Compound; Symmetry; Case; lab value; Functional; Result
SnSi2N4; P21/m; -; -; DFT-r2SCAN; hole mass (harmonic mean over directions) 1.295 m_e
VTaNbC3; Imm2; -; -; PET-MAD-S 1.6 (machine-learned potential); "shear modulus (Hill average) 156.2 GPa; Young's modulus (Hill average) 383.5 GPa; Poisson's ratio (Hill average) 0.228; longitudinal speed of sound in a polycrystal 6.830 km/s; transverse speed of sound in a polycrystal 4.055 km/s; elastic Debye temperature 610.3 K"
YSc4N5; C2/m; (100) surface, 9.3 Å film; -; DFT-PBEsol; electron affinity 3.2 eV
wurtzite SiGe; P63mc; -; Si0.5Ge0.5 (alloy, amorphous): optical gap = 1.45 eV (film, hydrogenated a-Si,Ge:H, about 50 at.% Ge, glow discharge, Tauc plot); DFT-r2SCAN; calculated band gap 0.7 eV
SnSiO4; P-421m; neutral vacant Sn site (Va_Sn), 24-atom host supercell; -; PBE+D3(BJ); "net spin moment of the cell 3.967 μB; largest spin moment on one atom 0.515 μB"
Zr2SnGeO8; I-42m; -; -; rigid-ion Morse (force field); volume 11 Å³/atom
beta-cristobalite silicon dioxide (110); I-42d; film thickness 10.7 Å; bulk SiO2 (P42/mnm): optical gap = 8.75 eV (single crystal, 290 K, optical absorption threshold); PBE0@PBE; calculated smallest direct gap 6.346 eV
wurtzite gallium(III) nitride (10-10); P63mc; film thickness 8.4 Å; -; PET-MAD-S 1.6+D3(BJ) (machine-learned potential); surface energy 2.1 J/m2